Simulation summary

Within AK13, ordered Na₀.₅Li₀.₅H₃Si₂O₆ (Cc) is found to have a mean high-frequency relative permittivity of 2.180 and a directionally averaged long-wavelength refractive index of 1.477. K₂SCl₆ (Fm3̄m) was studied in DFT (PBEsol), where its mean high-frequency relative permittivity equals 3.899, its directionally averaged long-wavelength refractive index equals 1.975 and its birefringence (ne − no) equals 0.000. In experiments on Mg2GeO4 (Fd-3m), the refractive index is 1.769 (powder, at 589 nm, grain immersion in white light). Within r2SCAN meta-GGA, magnesium orthogermanate (R3̄) is found to have a mean high-frequency relative permittivity of 2.655, a directionally averaged long-wavelength refractive index of 1.630 and a birefringence (ne − no) of 0.018. Within DFT (PBEsol), BaSb2B2O7 (R32) is found to have a mean high-frequency relative permittivity of 4.364, a directionally averaged long-wavelength refractive index of 2.089 and a birefringence (ne − no) of -0.304. Be₃ZnTe₂S₂ (Cmm2) was studied in DFT (PBEsol) (remark: doubtful), where its mean high-frequency relative permittivity equals 6.949 and its directionally averaged long-wavelength refractive index equals 2.636. Within DFT-LDA, Sr2Ca2SbBiO (I4mm) (remark: doubtful) is found to have a mean high-frequency relative permittivity of 11.20 and a directionally averaged long-wavelength refractive index of 3.347. ordered Cs₀.₂₅Rb₀.₇₅AuO (Imm2) was studied in DFT (PBEsol), where its mean high-frequency relative permittivity equals 4.046 and its directionally averaged long-wavelength refractive index equals 2.011. Within DFT (PBEsol), ordered Na₀.₅Li₀.₅Ag₂Cl₃ (Cmmm) is found to have a mean high-frequency relative permittivity of 4.493 and a directionally averaged long-wavelength refractive index of 2.120. Within DFT (PBEsol), LiCu₂TaSe₄ (P4̄2m) is found to have a mean high-frequency relative permittivity of 5.724 and a directionally averaged long-wavelength refractive index of 2.393. Within DFT (PBEsol), Cu3AgAl4O8 (R-3m) is found to have a mean high-frequency relative permittivity of 5.812 and a directionally averaged long-wavelength refractive index of 2.411. In₃Bi₃Te₅Se (Cm) was studied in r2SCAN meta-GGA (remark: doubtful), where its mean high-frequency relative permittivity equals 22.47 and its directionally averaged long-wavelength refractive index equals 4.741. Na2In2AsP (P-1) was studied in DFT (PBEsol) (remark: doubtful), where its mean high-frequency relative permittivity equals 11.57 and its directionally averaged long-wavelength refractive index equals 3.402. Ga₂AlPAs₂ (Imm2) was studied in DFT (PBEsol) (remark: doubtful), where its mean high-frequency relative permittivity equals 11.29 and its directionally averaged long-wavelength refractive index equals 3.360. Within DFT (PBEsol), Ba3SrTa2O9 (P-3m1) is found to have a mean high-frequency relative permittivity of 4.460, a directionally averaged long-wavelength refractive index of 2.112 and a birefringence (ne − no) of -0.077. LaPbSbO₆ (P312) was studied in HLE16, where its mean high-frequency relative permittivity equals 4.453 and its directionally averaged long-wavelength refractive index equals 2.110. Within DFT (PBEsol), KMgAgSe₂ (P2/c) is found to have a mean high-frequency relative permittivity of 5.225 and a directionally averaged long-wavelength refractive index of 2.286. AgAlSSe (Cc) was studied in DFT (PBEsol), where its mean high-frequency relative permittivity equals 6.719 and its directionally averaged long-wavelength refractive index equals 2.592. Within DFT (PBEsol), Ga₂AlP₂Sb (Cm) (remark: doubtful) is found to have a mean high-frequency relative permittivity of 12.01 and a directionally averaged long-wavelength refractive index of 3.465. Within DFT (PBEsol), Cs4PdPtTe4 (C2/m) (remark: doubtful) is found to have a mean high-frequency relative permittivity of 7.285 and a directionally averaged long-wavelength refractive index of 2.699. Experiment gives CaNb2O6 (fersmite, Pbcn) a refractive index of 2.18 (single crystal, greatest principal value). Within SG4, CaNb2O6 (C2/m) is found to have a mean high-frequency relative permittivity of 4.182 and a directionally averaged long-wavelength refractive index of 2.045. Within DFT (PBEsol), ordered BaAgCuSe₀.₅S₁.₅ (Cm) is found to have a mean high-frequency relative permittivity of 8.458 and a directionally averaged long-wavelength refractive index of 2.908. ordered Hg₀.₂₅Zn₀.₂₅Cd₀.₅S (Amm2) was studied in DFT (PBEsol) (remark: doubtful), where its mean high-frequency relative permittivity equals 7.762 and its directionally averaged long-wavelength refractive index equals 2.786. Within DFT (PBEsol), Li2MgZrSeS3 (Pm) (remark: doubtful) is found to have a mean high-frequency relative permittivity of 8.438 and a directionally averaged long-wavelength refractive index of 2.905. MgAgGaSe₃ (Cm) was studied in EV93 (remark: doubtful), where its mean high-frequency relative permittivity equals 6.222 and its directionally averaged long-wavelength refractive index equals 2.494.